DFT results

When CaGdTiTaO7 (Imma) is calculated with r²SCAN, the shear modulus is 106 GPa and the Young's modulus is 264 GPa.

We ran Boltzmann equation in PET-MAD, on a structure that the potential relaxed and DFT didn't on Lu2Br5F (C2) (temperature: 300) and found that its share of the lattice thermal conductivity that is tunnelling between modes at 300 K by the Boltzmann equation in a learned potential is 14.16 %, its share of the heat-carrying phonons' scattering that is by four-phonon collisions at 300 K by the Boltzmann equation in a learned potential is 21.9 %, its free path beyond which half of the heat is carried at 300 K by the Boltzmann equation in a learned potential is 29.4 nm, its lattice thermal conductivity along a at 300 K by the Boltzmann equation in a learned potential is 0.64 W/(m K), its lattice thermal conductivity along b at 300 K by the Boltzmann equation in a learned potential is 0.54 W/(m K) and its lattice thermal conductivity along c at 300 K by the Boltzmann equation in a learned potential is 0.58 W/(m K).

When La2PdPtO5 (P2/m) is calculated with r²SCAN, the density is 8.61 g/cm³, the energy above competing phases is -4 meV/atom and the cohesive energy is 5.92 eV/atom.

When NaCd2AlTe4 (Pmn21) is calculated with an optimally tuned hybrid (PBE-based, with a spin-orbit correction), the calculated excess of the least direct gap over the band gap, by the optimally tuned hybrid is 0.00 eV.

When 2H-WS2 (P6_3/mmc) (temperature: 300) is calculated with r2SCAN+rVV10, the lattice thermal conductivity along c at 300 K by the Boltzmann equation in r2SCAN is 1.90 W/(m K) and the rise in the lattice thermal conductivity in r2SCAN with dispersion forces at 300 K with one isotope of each element is 32.5 %. In experiments on it, the thermal conductivity is 2.9 W/(m K) (along c, 295 K, frequency-domain thermoreflectance).

When the Mg3CdS4(210) surface (Pm-3m) is calculated with r²SCAN, the surface energy is 0.68 J/m².

When K2NaPO4 (Pnma) is calculated with HSE06, the calculated band gap is 6.09 eV.

We ran r2SCAN+U on Pb2FeNbO6 (R3) and found that its calculated least direct gap is 2.42 eV and its calculated band gap with spin-orbit coupling is 2.34 eV. Experimentally, PbFe0.5Nb0.5O3 (perovskite, Cm) has a band gap of 2.67 eV (ceramic).

We ran HSE06 on PbHf3O8 (P-4m2) and found that its volume is 14.5 Å³ per atom.

When Sr3Cr2Si3O12 (Ia-3d) is calculated with r2SCAN+U, the net moment is 0.00 μB per atom.

When Hg2Mo2O7 (P-1) is calculated with r²SCAN, the calculated Kane energy of the transition across the least direct gap is 0.00 eV.

We ran r2SCAN+U on Nd3Ni2Ta3O14 (C2) and found that its shear modulus is 94 GPa and its Young's modulus is 239 GPa.

When Na7Ca2Pd (P4/mmm) is calculated with r2SCAN, for the best-conducting or the mean polarisation, the energy of the lowest plasmon for the best-conducting or the mean polarisation is 4.81 eV.

We ran r²SCAN on Bi3S4Cl (P2_1/m) (remark: without LO-TO splitting) and found that its top optical phonon is 305 cm⁻¹.

When Tl4BaS7 (Pmn2_1) is calculated with r²SCAN, the volume is 28.0 Å³ per atom.

We ran r2SCAN+rVV10 on Mg2GeS4 (Fd-3m) and found that its energy of formation is -1.08 eV per atom.

When Mn3TiO8 (P-1) is calculated with r2SCAN+U, the bulk modulus is 180 GPa.

We ran HSE06 on TlCa2SbO6 (P21/c) and found that its calculated band gap is 2.79 eV.

When ZnGaNOF6 (Pnma) (element: N, hole: whole) is calculated with r2SCAN, with a whole hole, the first inflection of the N K edge with a whole hole is 401.5 eV, the first peak of the N K edge with a whole hole is 401.9 eV, the cross-section at the first peak of the N K edge with a whole hole is 16.139 Mb and the tallest peak of the N K edge with a whole hole is 401.9 eV.

We ran r2SCAN+rVV10 on the Li2MgSnTe4(211) surface (I-4) and found that its surface energy is 0.50 J/m².

We ran r²SCAN on Zr2MnNiPt2Sb3 (Imm2) and found that its largest atomic moment is 4.22 μB, its magnetisation is 0.00 T, its size of the spin polarisation at Fermi level is 0.00 % and its lead of parallel spins over the best other order is -7 meV per magnetic atom.

When Ag3Ir5S9 (C2/m) is calculated with HSE06, the calculated band gap is 1.76 eV.

When anatase-type SnO2 is calculated with r²SCAN, the shear modulus is 55 GPa and the Young's modulus is 149 GPa. In experiments on SnO2 (P42/mnm), the Young's modulus is 236 GPa (298 K). In experiments on SnO2 (cassiterite (rutile structure), P42/mnm), the shear modulus is 101.8 GPa (298 K, isotropic average).

When NbBeB (P6_3/mmc) is calculated with r²SCAN, the resistivity at 300 K of a square wire 8 nm wide in r2SCAN is 45.7 μΩ cm.

When MgTi5B4N4 (R-3m) is calculated with r²SCAN, the net moment is 0.00 μB per atom.

When Tl3HgO4 (Pm-3m) is calculated with r²SCAN, the net moment is 0.00 μB per atom.

We ran r2SCAN+rVV10 on the Pb4Bi3(21-32) surface (P6_3/m) and found that its surface energy is 0.47 J/m².

When Cs2ZnTiO4 (P2_1) is calculated with r²SCAN, the net moment is 0.00 μB per atom.

When the K2TlAsTe3(111) surface (P2_13) is calculated with r2SCAN+rVV10, the surface energy is 0.33 J/m².

We ran r2SCAN+rVV10 on Ag2ZnSnS4 (Pc) and found that its shear modulus is 16 GPa and its Young's modulus is 45 GPa.

We ran r²SCAN on BiO2 (P6/mmm) and found that its density is 4.04 g/cm³, its energy above competing phases is 393 meV/atom, its cohesive energy is 3.33 eV/atom and its states at Fermi level is 0.07 per eV per atom.

We ran r²SCAN on GeS2 (I-42d) and found that its lattice thermal conductivity in its best direction at 300 K by the Boltzmann equation in r2SCAN is 8.96 W/(m K).